When a 2D slab of CdI2-type HfSe2 (4 layers thick) is calculated with r2SCAN+rVV10, the electron affinity (EA) is 5.12 eV.
We ran r2SCAN on a neutral Zr antisite on the Sr site in ordered SrZr0.5Ti0.5O3 (I4/m, tetragonal) (40-atom supercell, elemental reference states) and found that its formation energy is 2.58 eV.
We ran PBEsol on ordered SnAs0.5P0.5 (P4/mmm, tetragonal) and found that its average volume per atom is 22.2 Å^3/atom.
When Pb6Te2SSe3 (Cm) is calculated with PET-OMAD-S (machine-learned potential), the enthalpy of formation is -0.42 eV atom⁻¹.
Measurements on NaH (Fm-3m) find a volume of 14.53 Å³/atom (diffraction). When rock-salt NaH is calculated with PBEsol, the average volume per atom is 13.6 Å^3/atom.
We ran HSE06@PBE on a neutral S antisite on the Sn site (next to 3 S and 3 Se) in a sheet of Sn2PtS3Se3 (27-atom supercell) (remark: doubtful) and found that its VBM depth below vacuum is 6.15 eV.
We ran SevenNet-l3i5 (machine-learned potential) on RhCo(11-20) (P-6m2, hexagonal) (thickness t = 3.9 Å) and found that its surface formation energy is 2.20 J/m2.
When a sheet of InGaSe2 (Cm) (1 layer) is calculated with PBE+D3(BJ) (remark: doubtful), the VBM depth below vacuum is 5.89 eV.
In experiments on PbSO3 (phase not stated), the formation enthalpy is -669.9 kJ/mol (298 K). When PbSO3 (P21/m) is calculated with r2SCAN, the enthalpy of formation is -1.41 eV atom⁻¹.
When AuP2I (Pmma, orthorhombic) is calculated with r2SCAN (remark: doubtful: it includes the strain energy of another functional's geometry), the enthalpy of formation is 0.12 eV atom⁻¹.
We ran GFN1-xTB (tight binding) on P substituting for S (site 2 of 7) in W4S7Se (Pm) (14.3% P) and found that its calculated largest gap near E_F is 0.566 eV and its calculated electronic gap between occupied and empty levels is 0.000 eV.
When a neutral native O interstitial in rutile-type RhO2 (24-atom supercell) is calculated with AM05, the electronic DOS in a window of about ±0.4 eV centered on the Fermi energy is 0.545 states/eV per atom.